{"formula": "ordered Ge₁.₅Si₁.₅N₄", "sg": "Cc, #9", "case": "biaxially strained by -1% in the (100) plane", "xc": "HSE06@PBE", "computed smallest direct gap [eV]": 5.056}
{"formula": "molybdenum monophosphide (MoP)", "sg": "P-6m2, #187", "case": "pressure: 5 GPa", "xc": "MACE-MPA-0 (machine-learned potential)", "volume [Å³ per atom]": 13.9, "experimental value": "MoP (P-6m2) at ambient pressure: volume 14.35 Å³/atom (diffraction)"}
{"formula": "ordered Hf₀.₇₅Zr₀.₂₅S₂", "sg": "P-4m2, #115", "xc": "PBE", "hole mass (harmonic mean over directions) [m_e]": 0.395}
{"formula": "Cd₂SnSiN₄", "sg": "Pc, #7", "xc": "MACE-MPA-0 (machine-learned potential)", "lowest optical phonon at the zone centre (negative if imaginary) [cm⁻¹]": 77.37}
{"formula": "Ag3AsSe3", "sg": "R3c", "xc": "PBEsol", "volume [Å³ per atom]": 22.2, "experimental value": "volume 23.06 Å³/atom (diffraction)"}
{"formula": "Mg₆ZnO₇", "sg": "R-3m, #166", "case": "biaxially strained by +2.4% in the (0001) plane", "xc": "PBE", "computed band gap [eV]": 3.15}
{"formula": "Co₂Al₁₃Cd", "sg": "Amm2, #38", "case": "biaxially strained by +1% in the (001) plane", "xc": "PBE", "longest distance from Co to its first shell of neighbours [Å]": 2.796, "strain normal to the (001) plane [%]": -1.443}
{"formula": "Mg₄GeSiO₈", "sg": "P3m1, #156", "case": "+1.6% [0001] uniaxial strain, lateral dimensions fixed", "xc": "PBEsol", "hole mass (harmonic mean over directions) [m_e]": 3.836, "energy relative to the unstrained cell [meV/atom]": 2.574, "uniaxial stress, positive in tension [GPa]": 5.187}
{"formula": "GeSi₂", "sg": "Cm, #8", "xc": "GFN1-xTB (tight binding)", "computed smallest direct gap [eV]": 0.431}
{"formula": "Li₂TaNbO₆", "sg": "R3, #146", "case": "biaxially strained by +0.8% in the (0001) plane", "xc": "r2SCAN", "lattice constant a [Å]": 5.174, "lattice constant c [Å]": 13.78, "density [g/cm³]": 5.982, "mean distance to the nearest neighbour [Å]": 1.933, "shortest distance from O to its first shell of neighbours [Å]": 1.896, "longest distance from O to its first shell of neighbours [Å]": 2.293}
{"formula": "KSc2AgO4", "sg": "C2/m", "case": "+1.5% uniaxial strain along [100]", "xc": "PBEsol", "longest distance from Ag to its first shell of neighbours [Å]": 2.213, "mean transverse strain [%]": -0.308}
{"formula": "BaPbHf2O6", "sg": "P4/mmm", "case": "+2.25% biaxial strain in the (110) plane", "xc": "PBEsol", "volume [Å³ per atom]": 14.5}
{"formula": "Mg₂Cd₂TeSe₃", "sg": "R3m, #160", "xc": "PET-OMat-S (machine-learned potential)", "bulk modulus [GPa]": 41}
{"formula": "alpha-cobaltous sulfate", "case": "biaxially strained by +2.4% in the (100) plane", "xc": "r2SCAN", "longest distance from S to its first shell of neighbours [Å]": 1.498, "strain normal to the (100) plane [%]": -1.384}
{"formula": "ordered GaSe₀.₅S₀.₅", "case": "ultrathin sheet", "xc": "PBE0@PBE", "computed band gap [eV]": 3.89}
{"formula": "TaWC2", "sg": "R-3m", "xc": "RPBE", "density of states within about 0.2 eV of the Fermi level [states/eV per atom]": 0.384, "mean Fermi velocity [10⁵ m/s]": 7.339}